Calculated properties

| Crystal | Space group | System | Method | Remark | Total (electronic + ionic) dielectric constant | measured |
|---|---|---|---|---|---|---|
| Zn4SeS3 | P-43m | - | DFT-PBEsol | - | 9.3 | - |
| ZnSnO3 (zinc metastannate) | R3c, No. 161 | - | DFT-PBE | doubtful | 17.6 | - |
| ordered Mg0.25Zn0.75O | P3m1, No. 156 | - | DFT-PBEsol | doubtful | 8.8 | - |
| TiO2 (titania) | P41212, No. 92 | pressurized to 4.5 GPa | DFT-PBE | - | 8.8 | TiO2 (rutile, P42/mnm) at ambient pressure: static permittivity = 173 (single crystal, along the principal crystal axis) |
| β-beryllia | - | biaxial ε_∥ = -1%, (001) plane | DFT (r2SCAN) | - | 6.7 | unstrained BeO (P63mc): static permittivity = 6.9 |
| LiNO3 (lithium nitrate) | R-3c, No. 167 | under uniaxial strain of +2.25% in the [11-20] direction | DFT-PBEsol | - | 7.4 | - |
| GaYN2 | P3m1, No. 156 | - | DFT-PBEsol | doubtful | 14.3 | - |
| AlInSc2N4 | R-3m, No. 166 | uniaxial [0001] strain of +2%, laterally clamped | DFT-PBEsol | - | 40.4 | - |
| GaScO3 | R32, No. 155 | - | DFT-PBE | - | 20.1 | - |
| Al3P2As | P3m1 | - | DFT (LDA) | - | 10.8 | - |
| In2ScYN4 | R-3m, No. 166 | under uniaxial strain of -3% in the [11-20] direction | DFT (r2SCAN) | - | 42.1 | - |
| wurtzite aluminium phosphide | - | (0001) biaxial strain, ε_∥ = +2%, ε_⊥ = 0 | revPBE+D3(BJ) | - | 10.3 | unstrained AlP (F-43m): static permittivity = 9.8 (compilation) |
| neighborite (sodium magnesium fluoride) | - | (001) biaxial strain, ε_∥ = +2.25%, ε_⊥ = 0 | DFT (r2SCAN) | - | 7.8 | - |
| AlBN2 | Cm, No. 8 | biaxial ε_∥ = +1.6%, (100) plane | DFT-PBEsol | - | 10.0 | - |
| Cs2FI | R-3m, No. 166 | pressurized to 4.5 GPa | DFT-PBE | - | 6.1 | - |
| AlBNP | P-6m2, No. 187 | - | PBE+D3(BJ) | doubtful | 16.0 | - |
| GeO2 (germanium oxide) | Pnma, No. 62 | - | DFT-PBE | - | 11.3 | GeO2 (phase not stated): static permittivity = 7.44 (in the basal plane, 298 K, infrared) |
| InSc2YN4 | R-3m, No. 166 | uniaxial [0001] strain of -3.6%, laterally clamped | DFT-PBEsol | - | 43.8 | - |
| elpasolite cesium lithium yttrium chloride | Fm-3m, No. 225 | - | DFT-PBE | - | 14.7 | - |
| BaSe3 (barium triselenide) | P-421m, No. 113 | under uniaxial strain of -1.5% in the [100] direction | DFT-PBEsol | doubtful | 16.4 | - |
| GaInSc2O6 | P-3m1, No. 164 | under uniaxial strain of +1.5% in the [0001] direction | DFT-PBE | - | 34.1 | - |
| Cd4Mg2SeTe5 | Pmm2, No. 25 | - | DFT-PBEsol | doubtful | 10.3 | - |
| ZnMgPI | P3m1, No. 156 | - | DFT-PBEsol | doubtful | 13.2 | - |
| ordered Mg0.2Zn0.8O | C2/m, No. 12 | biaxial ε_∥ = -1%, (001) plane | DFT (r2SCAN) | - | 19.9 | - |